- hexagonal AlC₂Ti₃ [P6₃/mmc, #194], ε_biax = +1.5% in the (0001) plane: PBEsol strain perpendicular to the (0001) plane -0.708 %
- rhombohedral Cd₄Se₄TeZn [R3m, #160], [0001] axis strained by +2%, remaining dimensions unchanged: Stillinger-Weber (force field) elastic strain energy 3.084 meV per atom, tension-positive uniaxial stress 1.777 GPa
- hexagonal SeTeZr [P6̄m2, #187], +2% strain applied along the [112̄0] axis: WC calculated band gap Eg 0.00 eV
- Co [Fm-3m]: r²SCAN elastic stiffness c12 173.8 GPa, elastic stiffness c44 163.0 GPa, max. atomic spin moment ms 1.875 μB, Poisson's ratio (Hill) 0.285, polycrystalline longitudinal elastic wave velocity vl 6.225 km/s, transverse sound velocity vt of the polycrystalline aggregate 3.411 km/s; vs measured: C12 = 160 GPa (298 K), C44 = 92 GPa (298 K), Poisson's ratio = 0.337 (β (fcc), 298 K); Co (P63/mmc): longitudinal speed of sound = 5.73 km/s (298 K); Co (cubic close-packed (fcc), nanocrystalline, Fm-3m): ordered moment = 1.8 μB (film, 21.6 nm, for Co, 300 K, SQUID magnetometry); Co (hcp, P63/mmc): transverse speed of sound = 3037 m/s (polycrystal)
- hexagonal MoSe₂Te₂W [P6̄m2, #187], +0.75% strain applied along the [11̄00] axis: rVV10 elastic strain energy 0.551 meV per atom, tension-positive uniaxial stress 0.975 GPa
- 2H-CSi [P6₃mc, #186], -0.5% strain applied along the [0001] axis: r²SCAN atomic volume 10.3 A^3/atom; vs measured: unstrained CSi (P63mc): volume = 10.34 Å³/atom (diffraction)
- orthorhombic O₉Pb₃Ti₂Zr [Pmm2, #25], +1.5% strain applied along the [100] axis: MACE-MPA-0 (machine-learned potential) (remark: doubtful: it relaxed to a cell whose proportions differ from the given one's by over 8%) elastic strain energy 0.986 meV per atom, tension-positive uniaxial stress 1.357 GPa
- double perovskite Ba₂FeMoO₆ [Fm3̄m, #225], +1.5% strain applied along the [111] axis: PBE near-Fermi-level density of states (DOS, window half-width ≈ 0.2 eV) 0.189 states/eV per atom, spin polarization near EF -100 %, max. atomic spin moment ms 4.231 μB; vs measured: unstrained Ba2FeMoO6 (Fm-3m): ordered moment = 4.1 μB (for Fe, 10 K, neutron powder diffraction)
- orthorhombic Al₂Br₈KRb [Cmmm, #65]: rVV10 formation enthalpy -1.47 eV per atom
- orthorhombic Li₂O₃Si [Cmc2₁, #36], ε_biax = -0.8% in the (100) plane: PBE hole effective mass mh* harmonically averaged over directions 2.267 m0
- cubic MnNi₂P [Fm3̄m, #225]: MACE-MPA-0 (machine-learned potential) wavenumber of the lowest-lying optical phonon at the Brillouin zone centre (negative if imaginary) -88.66 1/cm
- tetragonal O₄ScTa [P4̄m2, #115]: MACE-MPA-0+D3(BJ) (machine-learned potential) (remark: without LO-TO splitting) highest Γ-point phonon frequency 661 1/cm
- tetragonal AlIrRuTi [P4mm, #99], under 9 GPa: r²SCAN (remark: without LO-TO splitting) highest Γ-point phonon frequency 432 1/cm
- ZnMn2Se4 [Fd-3m], +1.5% uniaxial strain along [001], other dimensions held: PW91 net magnetic moment μ 1.13 Bohr magnetons per atom
- trigonal Al₂C₄Ti₃W₃ [P3m1, #156], cell parameters taken from Zr₃W₃Al₂C₄: PBEsol average nearest-neighbor distance 2.276 angstrom, mean radius of the first coordination shell around the titanium site 2.201 angstrom
- rhombohedral C₂TaW [R3̄m, #166]: PBE near-Fermi-level density of states (DOS, window half-width ≈ 0.2 eV) 0.388 states/eV per atom, mean Fermi velocity ⟨vF⟩ 7.310 10⁵ m/s
- wurtzite CuI, [0001] axis strained by +3%, remaining dimensions unchanged: PBE wavenumber of the lowest-lying optical phonon at the Brillouin zone centre (negative if imaginary) 42.79 1/cm
- CdNiGe2O4 [Cm], on the lattice of CdSnGe2O4: rev-vdW-DF2 calculated band gap Eg 0.00 eV
- W2MoSi6 [C2/m]: MACE-MPA-0 (machine-learned potential) GH 192.8 GPa, VRH Young's modulus 473.3 GPa, Poisson's ratio (Hill) 0.227, polycrystalline longitudinal elastic wave velocity vl 7.960 km/s, transverse sound velocity vt of the polycrystalline aggregate 4.729 km/s, Debye temperature from elastic constants 654.3 K
- tetragonal Cu₃Fe₃Sb₂ [P4̄m2, #115]: MACE-MPA-0 (machine-learned potential) formation enthalpy 0.17 eV per atom
- tetragonal HfO₆SnSr₂ [P4/mmm, #123]: PBE atomic volume 14.0 A^3/atom
- cubic CdLi₂Pb [Fm3̄m, #225]: PBE formation enthalpy -0.26 eV per atom
- rutile VO2 [P42/mnm]: PBE formation enthalpy -2.34 eV per atom; vs measured: formation enthalpy = -713 kJ/mol (tetragonal)
- cubic GeTe [Fm-3m]: SevenNet-0 (machine-learned potential) atomic volume 27.1 A^3/atom; vs measured: volume = 27.27 Å³/atom (diffraction)